Simulation summary

## HgCdSBr in Cmmm
r²SCAN results
unit cell dimension a: 9.670 Å
length of lattice vector b: 16.811 Å
unit-cell edge length c: 5.472 Å

## penroseite (NiSe2)
OFR2 results
unit cell dimension a: 5.861 Å
experimental value: a = 5.96 Å (pyrite)

## TbMnO3 (terbium manganese oxide) in Pnma, no. 62
revPBE+D3 results
remark: 4f moments left out
spin magnetic moment of Mn: 3.04 Bohr magnetons
experimental value: ordered moment = 3.95 μB (for Mn, the largest moment in an elliptical cycloid, at 12 K, by neutron diffraction, on a powder)

## zinc-blende BP in F-43m, on the r2SCAN structure
G0W0 from r2SCAN results
calculated minimum direct energy gap: 4.52 eV
experimental value: BP (F-43m): smallest direct gap = 4.25 eV (film, photo- and electroreflectance)